DFT results

crystal, space group, case, theory, remark, result, experiment
tetragonal monostrontium ruthenate, "I4/mcm, tetragonal", -, vdW-DF-cx, -, density of states within about 0.4 eV of the Fermi level 0.623 states/eV per atom; spin polarisation near the Fermi level -12.30 %; largest spin moment on one atom 0.999 μB, "SrRuO3 (Pnma): ordered moment = 1.4 μB (for Ru, neutron powder diffraction)"
LiNbO3-type zinc metatitanate, -, -, r2SCAN, -, volume 10 Å³/atom, -
Ag₃AsSe₄, "P4̄3m, cubic", -, mTASK, -, density of states within about 0.4 eV of the Fermi level 0.303 states/eV per atom, -
Pt3S2Se2Te2, Cm, "neutral S interstitial, 36-atom cell", HSEsol, -, density of states within about 0.4 eV of the Fermi level 0.154 states/eV per atom, -
Nb2Pd9Bi, P4/mmm, -, HSE06, -, density of states within about 0.4 eV of the Fermi level 0.443 states/eV per atom, -
Pt4Pd3Sb, I4/mmm, -, PET-OMat-S (machine-learned potential), -, formation energy -0.2 eV/atom, -
PdPt₂Ca₄, "R3̄m, rhombohedral", -, LDA, doubtful: it includes the strain energy of another functional's geometry, formation energy -0.7 eV/atom, -
(110)-oriented Cu₂PtFe surface, "P4mm, tetragonal", 9.5-Å-thick slab, HSE06, -, density of states within about 0.2 eV of the Fermi level 0.328 states/eV per atom; spin polarisation near the Fermi level -22.24 %; largest spin moment on one atom 3.482 μB, -
Fe5AlSi4, P4/mmm, "(101) surface, 10.8 Å film", r2SCAN, -, density of states within about 0.2 eV of the Fermi level 0.366 states/eV per atom; spin polarisation near the Fermi level -0.29 %; largest spin moment on one atom 2.652 μB, -
Mo₈VNbSi₆, "C2, monoclinic", "neutral antisite Nb on the Mo sublattice (Nb_Mo), 32-atom cell, chemical potentials of the pure elements", TM, doubtful: it includes the strain energy of another functional's geometry, formation energy -0.5 eV, -
Ga3AlP3Sb, R3m, "neutral P-on-Ga antisite (next to 4 P), 32-atom cell, from the pure elements", BLYP, doubtful: it includes the strain energy of another functional's geometry, formation energy 2.4 eV, -
triiron tetraoxide, "Fd3̄m, cubic", "Zr incorporated on the Fe sublattice (Zr_Fe) (4-fold site), Zr doping level: 16.7%", HSE06, -, net spin moment of the cell 22 μB; largest spin moment on one atom 3.975 μB, -
(110)-oriented ZnCo₂Si surface, "Fm3̄m, cubic", 7.9-Å-thick slab, r2SCAN, -, density of states within about 0.2 eV of the Fermi level 0.680 states/eV per atom, -
Nb, Im-3m, "Ba substituting for Nb, 12.5% Ba", optB88-vdW, -, density of states within about 0.4 eV of the Fermi level 1.316 states/eV per atom, -
AuPd₁₄Zr, "P4/mmm, tetragonal", "neutral interstitial C (Cᵢ), 32-atom cell, chemical potentials of the pure elements", r2SCAN, -, formation energy 0.7 eV, -
T′-lanthanum copper oxide, "I4/mmm, tetragonal", -, EV93, -, density of states within about 0.4 eV of the Fermi level 0.177 states/eV per atom, -